- RbHS in Cmcm, No. 63, P = 3 GPa, initial space group Cmcm: PBEsol atomic volume 20.8 A^3/atom
- Cd₂HfSnO₆ in R3, No. 146, biaxially strained by +3% in the (0001) plane: TM atomic volume 12.9 A^3/atom
- Mg2AgInSe4 in I-42m, -0.75% biaxial strain in the (100) plane: PBEsol atomic volume 26.6 A^3/atom
- RhCuAl₄ in P3m1, No. 156: r2SCAN+D3(BJ) atomic volume 14.4 A^3/atom
- Al₃BN₂P₂ in P4̄m2, No. 115: PBEsol atomic volume 12.8 A^3/atom
- ZrAuHg₄ in P6/mmm, No. 191: PBEsol atomic volume 20.3 A^3/atom
- SrPd₂SiAs in I4mm, No. 107: HSE06 atomic volume 18.9 A^3/atom
- Lu₄S₃O₄ in Amm2, No. 38: MACE-MPA-0+D3(BJ) (machine-learned potential) atomic volume 15.5 A^3/atom
- NaInS2 in I-42d: HSEsol+SOC atomic volume 25.9 A^3/atom [lab value: NaInS2 (R-3m): volume 20.76 Å³/atom (diffraction)]
- Ge₃Si₇ in R3m, No. 160, biaxially strained by -0.75% in the (0001) plane: MACE-MPA-0 (machine-learned potential) atomic volume 21.0 A^3/atom
- Cs2Sr2PBi in P4mm: PBEsol atomic volume 42.6 A^3/atom
- Pt₅IrGe₂Si in Amm2, No. 38: r²SCAN atomic volume 15.3 A^3/atom
- MgLaPd₂Ge in I4̄m2, No. 119: TM atomic volume 20.0 A^3/atom
- InGaSe₂ in P3m1, No. 156, under 1.5 GPa: PBEsol+D3(BJ) atomic volume 24.2 A^3/atom
- FrNa₂AsO₄ in I4̄2m, No. 121: PET-MAD-S 1.6 (machine-learned potential) atomic volume 17.7 A^3/atom
- Sr₂ScRuO₆ in Fm3̄m, No. 225: HSEsol (remark: not the ground state) atomic volume 12.3 A^3/atom
- Cu₂CdSiS₄ in Pmn2₁, No. 31, under 2.5 GPa: r²SCAN atomic volume 18.6 A^3/atom [lab value: Cu2CdSiS4 (Pmn21) at ambient pressure: volume 19.24 Å³/atom (diffraction)]
- SrAgCuSi₂ in I4̄m2, No. 119: SevenNet-l3i5 (machine-learned potential) atomic volume 19.1 A^3/atom
- Rb2SeBr4 in I4/mmm: PET-OMat-S (machine-learned potential) atomic volume 40.9 A^3/atom
- CsYTe2 in P63/mmc: PBEsol atomic volume 37.8 A^3/atom
- Ag2HgSnS2Se2 in Fmm2, +2.4% biaxial strain in the (001) plane: r²SCAN atomic volume 26.7 A^3/atom
- Rb₂TiCl₂Br₄ in C2/m, No. 12: r²SCAN atomic volume 30.9 A^3/atom
- MnPtO3 in R-3: PBEsol atomic volume 11.1 A^3/atom
- GaAl₃P₂As₂ in R3m, No. 160: PBEsol atomic volume 21.6 A^3/atom
- BaIn₃Bi in Fmm2, No. 42: r²SCAN atomic volume 33.1 A^3/atom
- PtCu₂Al₄ in Cmmm, No. 65: HSE06 atomic volume 14.7 A^3/atom
- Hf2TiSe4Te2 in C2/m: rVV10 atomic volume 26.8 A^3/atom
- Ba₂Mg₂P₂O in P6₃/mmc, No. 194: r²SCAN atomic volume 23.7 A^3/atom
- ZrSnPt6 in Fm-3m: PET-OMAD-S (machine-learned potential) atomic volume 16.0 A^3/atom
- RuPdGaAl in F-43m: r²SCAN atomic volume 13.7 A^3/atom
- WMo₃Ru₄ in P6̄m2, No. 187: PBEsol atomic volume 14.4 A^3/atom
- BaAuSn in P6₃/mmc, No. 194, biaxially strained by +1.5% in the (112̄0) plane: PET-MAD-S 1.6 (machine-learned potential) atomic volume 32.3 A^3/atom